Compound	Symmetry	Case	Theory	Remark	Result	expt.
CdIn	R-3m	-	LAK	doubtful: it includes the strain energy of another functional's geometry	ΔE relative to Cmmm -6.04 meV per atom	-
Au2PdIn	P4/mmm	-2% biaxial strain in the (001) plane	DFT (LDA)	-	V/N 16.6 Å³/atom	-
CdH2O2	No. 164	uniaxial ε_[11-20] = +4.5%, ε⊥ = 0	HSE06@PBE	-	computed band gap 3.16 eV	CdH2O2 (P-3m1): band gap = 4.45 eV (nanostructure, 40 nm, optical absorption)
CuPt-ordered GaAlAs2	R3m	-	DFT-PBE	-	V/N 23.7 Å³/atom	-